When TiNbSi2 [#71] is calculated with DFT (PBEsol), the volume per atom is 14.9 Å^3/atom.
When Ga6P5As [P3m1] is calculated with PBE+D3, the volume per atom is 21.1 Å^3/atom.
When TlCdVO4 [#63] is calculated with PBE+U, the volume per atom is 16.0 Å^3/atom.
When GST-225 [#8] (-2.4% uniaxial strain along [010]) is calculated with DFT (PBEsol), the volume per atom is 29.2 Å^3/atom.
When aluminum arsenide is calculated with PBE+D3(BJ), the volume per atom is 22.9 Å^3/atom. In experiments on AlAs (F-43m), the volume is 22.67 Å³/atom (diffraction).
When Ba2LaTi3O8 [#123] is calculated with MACE-MPA-0 (machine-learned potential), the volume per atom is 13.7 Å^3/atom.
We ran DFT (PBEsol) on KBeSb [#186] and found that its volume per atom is 30.1 Å^3/atom.
We ran DFT-LDA on Fe2GaAs [P21] (-1% biaxial strain in the (001) plane) and found that its volume per atom is 11.7 Å^3/atom.
When SnGe2O3 [#139] is calculated with SevenNet-0 (machine-learned potential), the volume per atom is 17.1 Å^3/atom.
When one-dimensional long-period superstructure PdCu3 [P4/mmm] (at 4.5 GPa) is calculated with DFT (PBEsol), the volume per atom is 11.9 Å^3/atom. In experiments on PdCu3 (P4mm) at ambient pressure, the volume is 12.61 Å³/atom (diffraction).
When tetragonal barium titanium oxide [#99] is calculated with PET-OMat-S (machine-learned potential), the volume per atom is 13.5 Å^3/atom. In the lab, it shows a volume of 12.86 Å³/atom (diffraction).
We ran DFT (PBEsol) on HfZr3Se8 [#215] and found that its volume per atom is 23.1 Å^3/atom.
We ran r2SCAN meta-GGA on hafnium titanate [#166] and found that its volume per atom is 9.9 Å^3/atom.
When Re2FeCu [#25] is calculated with MACE-MPA-0 (machine-learned potential), the volume per atom is 13.4 Å^3/atom.
We ran r2SCAN meta-GGA on Zr2Ag [#139] and found that its volume per atom is 21.3 Å^3/atom. Experimentally, it has a volume of 21.08 Å³/atom (diffraction).
We ran PBE+D3 on AlCu [#123] and found that its volume per atom is 12.9 Å^3/atom. When AlCu (C2/m) is measured, the volume is 14.03 Å³/atom (diffraction).